Computed values

Calculations on KTlS3 (Cmc21, no. 36) (+2.25% shear deformation between [001] and [010]) with GW (G0W0 from HSE06) yield a theoretical E_g (direct) of 2.317 eV.
Calculations on InGaS2 (P21/m, no. 11) (+2.4% (010) biaxial strain) with DFT-HSE06 yield a theoretical E_g (direct) of 2.044 eV, an E(ε) − E(0) of 2.979 meV atom⁻¹ and a half-trace of the in-plane stress tensor (compression negative) of 0.623 GPa.
With DFT-r2SCAN, we obtain for HgHfF6 (R-3, no. 148) (remark: doubtful: it relaxed to a cell whose proportions differ from the given one's by over 8%) a theoretical E_g (direct) of 4.663 eV.
Calculations on Rb2Ca2SbBi (P4mm, no. 99) (ε_[100] = +3%, uniaxial) with mTASK yield a theoretical E_g (direct) of 3.451 eV.
Calculations on Rb4SSe (R-3m) with DFT-HSE06 yield a theoretical E_g (direct) of 2.922 eV.
With DFT-HSE06, we obtain for silicon carbide (Imm2, no. 44) (+1.5% (001) biaxial strain) a theoretical E_g (direct) of 2.479 eV. Experiment gives unstrained SiC (3C, F-43m) a smallest direct gap of 6.0 eV (298 K).
With DFT-HSE06, we obtain for Cd2HgZnSe3S (Pmm2) a theoretical E_g (direct) of 1.137 eV.
With GAM, we obtain for ScCd3AlO6 (R3m, no. 160) a theoretical E_g (direct) of 1.081 eV.
With DFT-HSE06, we obtain for HgZn4Se2Te3 (R3m, no. 160) a theoretical E_g (direct) of 0.646 eV.
With DFT-HSE06, we obtain for Na3In2GaO6 (C2/m, no. 12) a theoretical E_g (direct) of 3.868 eV.
Calculations on In5GaP5As (P3m1, no. 156) (+2% (11-20) biaxial strain) with DFT-HSE06 yield a theoretical E_g (direct) of 0.651 eV.
Calculations on hexagonal lithium peroxide (uniaxial strain ∥ [11-20]: -1.5%, transverse dimensions constant) with DD-RSH-CAM yield a theoretical E_g (direct) of 6.974 eV. Experiment gives unstrained LiO (P63/mmc) an optical gap of 3.0 eV (powder, 295 K, UV/Vis diffuse reflectance).